DFT results

Formula & Symmetry & Case & experiment & Functional & Average volume per atom [A^3/atom] \\
\hline
PdLuSi & No. 194 & - & - & r²SCAN & 18.2 \\
1T-PdSe2 & P-3m1 & at 15 GPa & PdSe2 (Pbca) at ambient pressure: volume = 21.20 Å³/atom (diffraction) & HSE & 17.1 \\
CrTi2 & No. 63 & -0.5% (001) biaxial strain & - & GGA-PBEsol & 14.5 \\
HgLi2Br2I2 & No. 1 & - & - & GGA-PBEsol & 31.9 \\
Pd2ZrSi2 & No. 139 & - & - & GGA-PBEsol & 15.6 \\
Al4B2As3Sb3 & No. 156 & - & - & r²SCAN & 23.1 \\
Zn5Au & No. 189 & at 7.5 gigapascals & - & PET-OMAD-S (machine-learned potential) & 13.4 \\
ZrCdCu2S2Se2 & No. 42 & - & - & GGA-PBEsol & 22.1 \\